First-principles data

Compound & Space group & System & Method & Remark & Result & lab value \\
\hline
cubic perovskite PbSnO3 & - & - & PBEsol & - & calculated band gap 1.49 eV & PbSnO3 (Fd-3m): band gap 2.8 eV (powder, UV-vis diffuse reflectance) \\
CsMnBi & #129 & - & LDA & - & magnetic moment 0.00 μB/atom & - \\
InAlGa2Sb4 & #8 & - & MACE-MPA-0 (machine-learned potential) & - & elastic Debye temperature 226.1 K & - \\
CuAu-I ordered InGaAs2 & P-4m2 & - & PBE+D3 & - & volume 26.1 Å³/atom & - \\
MgCd2ZnO4 & Pm & - & MACE-MPA-0 (machine-learned potential) & without LO-TO splitting & highest zone-center phonon 514 cm-1 & - \\
Cs2LiLaI6 & Fm-3m & - & PBEsol & - & Poisson's ratio (Hill average) 0.292; longitudinal speed of sound in a polycrystal 2.356 km/s; transverse speed of sound in a polycrystal 1.277 km/s; elastic Debye temperature 120.9 K & - \\
Ga4TeSe2S & #160 & - & PET-MAD-S 1.6+D3(BJ) (machine-learned potential) & - & formation energy -0.63 eV/atom & - \\
InGa2BN4 & #156 & pressurized to 8 GPa & PBE0@PBE & - & calculated band gap 2.85 eV & - \\
Pt3NiGeSi3 & #6 & - & PBEsol & - & lattice constant a 5.490 Å; lattice constant b 3.567 Å; lattice constant c 5.906 Å; density 11.50 g/cm³; mean distance to the nearest neighbour 2.380 Å; β of the conventional cell 90.06 ° & - \\
PbMgSSe & #25 & - & PBE & - & density 5.357 g/cm³; mean distance to the nearest neighbour 2.671 Å; lattice constant a 4.230 Å; lattice constant b 5.652 Å; lattice constant c 4.442 Å; mean distance from the Mg site to its 2 nearest neighbours 2.471 Å & - \\
Be2Ta & #227 & pressurized to 9 GPa & rSCAN & - & density of states within about 0.2 eV of the Fermi level 0.545 states/eV per atom & - \\
KBiHf2O6 & #38 & space group Cm before optimization & HSE06@PBE & - & calculated smallest direct gap 5.260 eV & - \\